DFT results

| Formula | Space group | Case | experiment | Method | V/N [Å3/atom] |
|---|---|---|---|---|---|
| orthorhombic K1 La1 O6 Ru2 | Amm2 | +3.6% biaxial strain in the (001) plane | - | r2SCAN | 12.7 |
| alpha-PbO2 | Pbcn | +2% biaxial strain in the (100) plane | unstrained PbO2 (Pbcn): volume = 13.49 Å³/atom (diffraction) | PBEsol | 13.9 |
| TiSi2NbC4 | P3m1 | -1.6% biaxial strain in the (0001) plane | - | PBEsol | 11.6 |
| trigonal C2 Mo1 Ta1 | P-3m1 | - | - | r2SCAN | 11.1 |
| trigonal C2 Cs2 Pd1 | P-3m1 | - | volume = 29.02 Å³/atom (diffraction) | PBEsol | 28.4 |
| Ruddlesden-Popper Sr3Fe2O6 | - | +1.2% biaxial strain in the (110) plane | - | PBE | 14.2 |
| YTaO4 | P-4m2 | at 2 GPa | YTaO4 (P2/c) at ambient pressure: volume = 12.22 Å³/atom (diffraction) | MACE-MPA-0 (machine-learned potential) | 11.5 |
| monoclinic Mo2 Se8 Ta1 W1 | Cm | +2.25% uniaxial strain along [001] | - | GFN1-xTB (tight binding) | 19.4 |
| alpha-quartz GeO2 | P3121 | - | volume = 13.54 Å³/atom (298 K, diffraction) | MACE-MPA-0 (machine-learned potential) | 14.4 |
| hexagonal ordered InGa0.5Al0.5S3 | P-6m2 | at 1 GPa | - | r2SCAN | 20.7 |
| Mn6Ga2CN | P4/mmm | -0.75% uniaxial strain along [001] | - | PET-OMat-S (machine-learned potential) | 10.8 |
| BaSc2TiO6 | R32 | at 2.5 GPa | - | MACE-MPA-0 (machine-learned potential) | 13.3 |